Computed values

Crystal	Space group	System	Theory	Remark	Result	experiment
K₂RbSc₃S₆	Cm	-	DFT (PBEsol)	-	mean atomic volume 22.8 Å³/atom	-
AuAs	Imma	-	DFT (PBEsol)	-	mean atomic volume 19.7 Å³/atom	-
SrPtCu₄	P6̄m2	-	r2SCAN meta-GGA	-	ρλ figure of merit for c-axis transport 17.22 10⁻¹⁶ Ω m²	-
Ga3AlPAs3	R3m	-	GFN1-xTB (tight binding)	without LO-TO splitting	maximum zone-center phonon frequency (no LO-TO splitting) 341 cm⁻¹	-
MgSnGe2O6	R3	-	r²SCAN+rVV10	-	unit-cell edge length a 5.020 Å; lattice parameter c 18.61 Å; density ρ 4.715 g/cc; mean nearest-neighbour (NN) spacing 1.930 Å	-
In₂Te₅(I)	-	-	DFT-LDA	-	average electron effective mass 0.18 mₑ	-
In2Ga3BN6	Pmm2	-	r2SCAN meta-GGA	-	mean atomic volume 11.6 Å³/atom	-
ordered Ba₀.₅Sr₀.₅Ga	P4/mmm	-	rSCAN	doubtful: it includes the strain energy of another functional's geometry	formation energy per atom -0.36 eV per atom	-
V	Pm3̄n	-	PBEsol+DMFT	-	largest screened d-shell local moment in the paramagnetic phase 0.332 μ_B; largest unscreened (instantaneous) d-shell local moment 1.952 μ_B; quasiparticle mass renormalisation 1.338	-
ordered AlP₀.₈As₀.₂	Imm2	-	DFT (PBEsol)	without LO-TO splitting	maximum zone-center phonon frequency (no LO-TO splitting) 443 cm⁻¹	-
Mg3BeS4	R-3m	-	DD-r²SCANH	-	theoretical electronic band gap 3.87 eV	-
ordered Hf₀.₅Ti₀.₅S₃	Pm	-	PBEsol+DMFT	-	largest screened d-shell local moment in the paramagnetic phase 0.038 μ_B; largest unscreened (instantaneous) d-shell local moment 1.444 μ_B	-
InGa₃P₂Sb₂	Pm	-1.5% uniaxial strain along [100]	DFT (PBEsol)	without LO-TO splitting	maximum zone-center phonon frequency (no LO-TO splitting) 336 cm⁻¹	-
Zr3PtS4Se2Te2	P1	-	BEEF-vdW	-	mean atomic volume 26.9 Å³/atom	-
InAl₃P₂Sb₂	Cm	-	HSE06 hybrid DFT	-	formation energy per atom -0.41 eV per atom	-
ordered Zn₀.₂₅Cd₀.₇₅Te	P3m1	-	DFT (PBEsol)	-	lowest zone-center optical phonon frequency (negative if imaginary) 24.14 cm⁻¹	-
SrPtSi3	I4mm	at 5 GPa	HSE06 hybrid DFT	-	lowest zone-center optical phonon frequency (negative if imaginary) 133.1 cm⁻¹	-
wurtzite InP	P63mc	+4.5% shear strain between [11-20] and [0001]	vdW-DF-cx	-	theoretical E_g^dir 0.462 eV	InP (P63mc): band gap 1.42 eV (nanostructure, 300 K, photoluminescence)
Ni₂AuIn	P4/mmm	on the lattice of Pd2AuIn	DFT (PBEsol)	doubtful	average Fermi velocity 2.722 10⁵ m/s	-
LiGaSTe	Cc	-	HSE06 hybrid DFT	-	mean atomic volume 24.6 Å³/atom	-
GaO	I4/mmm	-	DFT (PBEsol)	-	lowest zone-center optical phonon frequency (negative if imaginary) 177.7 cm⁻¹	-
rhombohedral Bi2Te3	R-3m	-2.4% uniaxial strain along [1-100]	r²SCAN+D3(BJ)	-	average Poisson strain 0.816 %	-
LiSrCuClF₅	P1	-	TM	-	largest atomic spin magnetic moment 1.065 μ_B	-
Zn₃Pt₆CoNi₂	C2/m	-	DFT (PBEsol)	-	incompressibility 222 GPa	-